LiC3H2N7·H2O (P-1): calculated and measured properties

Volume. Calculations give 9.61 Å³/atom with r2SCAN+rVV10. In the lab it is 9.96 Å³/atom (150 K, diffraction).